{"formula": "Bi2PoO2", "sg": "I4/mmm", "xc": "r2SCAN+rVV10", "volume [Å3/atom]": 20.8}
{"formula": "λ-europium borate", "xc": "r2SCAN meta-GGA", "volume [Å3/atom]": 11.3, "measured": "EuBO3 (P-1): volume = 11.64 Å³/atom (diffraction)"}
{"formula": "aluminium phosphate (AlPO4)", "sg": "No. 8", "xc": "DFT (PBE)", "volume [Å3/atom]": 19.0, "measured": "AlPO4 (P3121): volume = 12.89 Å³/atom (diffraction)"}
{"formula": "CuPS", "sg": "No. 36", "xc": "HSEsol", "volume [Å3/atom]": 16.9}
{"formula": "PbAs2S4", "sg": "P1", "xc": "DFT (PBE)", "volume [Å3/atom]": 30.2, "measured": "PbAs2S4 (Pnma): volume = 23.16 Å³/atom (diffraction)"}
{"formula": "MnWF5", "sg": "No. 8", "xc": "r2SCAN+U", "volume [Å3/atom]": 14.2}
{"formula": "Ruddlesden-Popper Ba2ZrO4", "sg": "No. 139", "xc": "r2SCAN meta-GGA", "volume [Å3/atom]": 16.9, "measured": "volume = 17.16 Å³/atom (diffraction)"}
{"formula": "NbTe2", "sg": "R-3m", "xc": "r2SCAN+rVV10", "volume [Å3/atom]": 27.3, "measured": "NbTe2 (C2/m): volume = 26.20 Å³/atom (diffraction)"}
{"formula": "RbSiF5", "sg": "No. 33", "xc": "PBE0", "volume [Å3/atom]": 15.3}
{"formula": "Ca2Ir2Be", "sg": "No. 15", "xc": "r2SCAN meta-GGA", "volume [Å3/atom]": 19.1}
{"formula": "HfCuSiSb", "sg": "No. 129", "xc": "r2SCAN meta-GGA", "volume [Å3/atom]": 18.1}
{"formula": "CoFeVO5", "sg": "Pnma", "xc": "r2SCAN+U", "volume [Å3/atom]": 12.0}
{"formula": "ZrCu4Zn", "sg": "F-43m", "xc": "r2SCAN meta-GGA", "volume [Å3/atom]": 13.6}
{"formula": "Sr2AgZn2P3", "sg": "No. 164", "xc": "r2SCAN meta-GGA", "volume [Å3/atom]": 21.8}
{"formula": "RbAuI2", "sg": "I-42m", "xc": "r2SCAN+rVV10", "volume [Å3/atom]": 39.8}
{"formula": "BiGeTaO6", "sg": "No. 9", "xc": "r2SCAN+rVV10", "volume [Å3/atom]": 11.6}
{"formula": "SrCoF4", "sg": "I41/a", "xc": "r2SCAN+U", "volume [Å3/atom]": 14.3}
{"formula": "Mn3BiSb2", "sg": "No. 166", "xc": "r2SCAN meta-GGA", "volume [Å3/atom]": 22.9}
{"formula": "RaMnCrO4", "sg": "No. 9", "xc": "r2SCAN meta-GGA", "volume [Å3/atom]": 16.9}
{"formula": "elpasolite dipotassium sodium hexafluoroaluminate", "xc": "r2SCAN meta-GGA", "volume [Å3/atom]": 13.2, "measured": "volume = 13.36 Å³/atom (diffraction)"}
{"formula": "lithium thioindate (LiInS2)", "sg": "No. 166", "xc": "r2SCAN meta-GGA", "volume [Å3/atom]": 18.8, "measured": "LiInS2 (Pna21): volume = 22.43 Å³/atom (diffraction)"}
{"formula": "Co2Al3V5O20", "sg": "Cmcm", "xc": "r2SCAN meta-GGA", "volume [Å3/atom]": 10.7}
{"formula": "CrMnPt2", "sg": "No. 123", "xc": "r2SCAN meta-GGA", "volume [Å3/atom]": 14.5}
{"formula": "Ba2AlUO6", "sg": "Fm-3m", "xc": "r2SCAN meta-GGA", "volume [Å3/atom]": 13.9}